HSE06@PBE gives an isolated sheet of monoclinic SnPtS₂Se₂ (space group P2/m, #10) (1 monolayer) a theoretical band-gap energy of 2.00 eV.
WC predicts that the (100) surface of HfTiO4 (space group C2/m) (10.1 Å film) has an electron affinity of 3.49 eV.
DFT-PBEsol predicts that a (112̄0)-oriented rhombohedral Al₂CTe surface (space group R3m, #160) (5.4 Å thick) has an electron affinity of 4.26 eV.
DFT (LDA) gives epsilon-elemental iron a density of states within about 0.2 eV of the Fermi energy of 1.184 states/eV per atom and a mean Fermi speed of 3.817 10⁵ m/s.
DFT (LDA) predicts that the (11-20) surface of SnSi3C4 (space group P3m1) (6.4 Å film) has a theoretical E_g (direct) of 0.886 eV.
PBE+D3(BJ) gives hexagonal BiTeCl (bismuth tellurium chloride) (space group P6₃mc, #186) a lattice constant a of 4.244 Å, a c lattice constant of 12.46 Å, a ρ of 6.357 g/cm3, a mean NN distance of 2.990 Å and an average interlayer distance d of 6.229 Å. In the lab, it shows a = 4.245, c = 12.399 Å (hexagonal layered low-pressure phase, single crystal, single-crystal XRD).
DFT-PBEsol gives a (010)-oriented orthorhombic TiCoSi surface (space group Pnma, #62) (5.5 Å thick) a WF of 4.55 eV.
SCAN predicts that a (110)-oriented rock salt strontium monotelluride surface (space group Fm3̄m, #225) (11.9 Å thick) has a theoretical E_g (direct) of 1.774 eV. When bulk SrTe (Fm-3m) is measured, the smallest direct gap is 3.6 eV (optical spectroscopy).
r2SCAN+SOC gives B32 sodium thallide a density of states within about 0.2 eV of the Fermi energy of 0.191 states/eV per atom and a mean Fermi speed of 4.441 10⁵ m/s.
MACE-MPA-0 (machine-learned potential) predicts that a (112̄0)-oriented rhombohedral PbSnSTe surface (space group R3m, #160) (6.6 Å thick) has a specific surface energy of 0.32 J m-2.
DFT-PBE gives WTeMo2O12 (space group I4mm) a highest Γ-point phonon frequency of the simulation cell of 1013 cm^-1.
PET-MAD-S 1.6 (machine-learned potential) gives orthorhombic InGa₃As₃P (space group Amm2, #38) a V/N of 23.6 A^3/atom.
DFT-PBE gives monoclinic ScAlN₂ (space group C2, #5) a V/N of 10.1 A^3/atom.
DFT-PBEsol gives a Sn dopant on a Si site (Sn_Si) in orthorhombic HfPdSi (space group Pnma, #62) (site fraction 1/8) a lattice constant a of 6.568 Å, a unit-cell edge length b of 3.892 Å, a c lattice constant of 7.576 Å, a mean dopant-site bond length (CN = 9) of 2.757 Å and a ΔV/V (per-atom volumes) of 2.590 %.
DFT (LDA) gives tetragonal Mg₂SiGeAs₄ (space group I4̄, #82) a directionally averaged hole effective mass (harmonic mean) of 0.200 mₑ and an enthalpy of mixing ΔH_mix from the I4̄2d end members MgGeAs₂ and MgSiAs₂ of -0.406 meV atom⁻¹.
DFT-PBEsol gives a neutral Ge interstitial (Geᵢ) in orthorhombic Si₆C₅Ge (space group Pmm2, #25) (48 atoms per supercell, pure elements as reference) a formation enthalpy of 4.70 eV.
DFT-PBE gives a (001)-oriented monoclinic RuNiGeSi surface (space group P2₁, #4) (13.9 Å thick) (remark: doubtful: it includes the strain energy of another functional's geometry) a specific surface energy of 1.82 J m-2.
DFT-r2SCAN gives an isolated sheet of Zr₃TiS₈ a ΔE_f of -1.70 eV/atom.
BLYP predicts that a (100)-oriented tetragonal Hf₂Pd surface (space group I4/mmm, #139) (8.2 Å thick) has a WF of 2.86 eV.
HSE06@PBE predicts that an isolated sheet of monoclinic SnPtS₄ (space group C2/m, #12) (2L) has an electron affinity of 4.59 eV.
rev-vdW-DF2 gives a Fe dopant on a W site (Fe_W) in hexagonal WTaTe₄ (space group P6̄m2, #187) (site fraction 1/4) a lattice constant a of 3.614 Å, a c lattice constant of 13.77 Å, a mean dopant-site bond length (CN = 6) of 2.651 Å and a ΔV/V (per-atom volumes) of -0.928 %.
DFT-PBE gives a N dopant on an O site (N_O) (site 3 of 4) in monoclinic YLuSi₂O₇ (space group C2, #5) (doped with 4.76% nitrogen) a total spin moment per cell of 1 μ_B and a maximum site-projected spin moment of 0.488 μ_B.
DFT-PBE predicts that a neutral Ge vacancy (next to 1 Ge and 3 Si) in Ge2Si5 (space group C2/m) (42-atom cell, Si-rich) has a formation enthalpy of 3.27 eV.
PBE+D3(BJ) predicts that an As dopant on a Te site (As_Te) (6-fold site) in rhombohedral Sb₂Te₃ (antimony tritelluride) (space group R3̄m, #166) (doped with 8.33% arsenic) (remark: doubtful) has a c lattice constant of 29.77 Å.
DFT (LDA) predicts that rhombohedral Ga₂S₃ (digallium trisulfide) (space group R3̄c, #167) has a B_0 of 102 GPa. Measurements on Ga2S3 (Cc) find a bulk modulus of 47 GPa (powder, high-pressure X-ray diffraction).
DFT-PBE predicts that an In dopant on a Si site (In_Si) (next to 4 Si) in cubic Si₅Ge₃ (space group P4̄3m, #215) (doped with 5% indium) has a theoretical max. energy gap near E_F of 0.514 eV and a theoretical energy of the lowest unoccupied state relative to the highest occupied state of 0.000 eV.
DFT-PBE gives the (11-20) surface of RuIr (space group R-3m) (8.1 Å film) a density of states within about 0.2 eV of the Fermi energy of 1.357 states/eV per atom.
DFT (LDA) predicts that a (112̄0)-oriented rhombohedral Y₂Ni₂SiTe surface (space group R3m, #160) (4.3 Å thick) has a mean NN distance of 2.405 Å, a film thickness measured between the outermost atomic centers of 2.611 Å and a shortest nearest-neighbor distance of 2.257 Å.
DFT (LDA) gives a (010)-oriented orthorhombic Ga₂AlPAs₂ surface (space group Imm2, #44) (6.0 Å thick) an electron affinity of 5.10 eV.
PW91 predicts that a slab cut parallel to the (110) plane of TaNbC₂ (roughly 11 Å in thickness, a {100} face of the cubic parent, outermost niobium substituted with titanium) (remark: doubtful) has a density of states within about 0.2 eV of the Fermi energy of 0.383 states/eV per atom.
r2SCAN+D3(BJ)-ATM gives monoclinic Li₃Al₂GaO₆ (space group C2/m, #12) a B_0 of 155 GPa.
DFT-PBE predicts that a neutral Hf-on-V antisite in HfVH4 (space group R-3m) (24-atom cell, from the pure elements) has a formation enthalpy of -0.89 eV.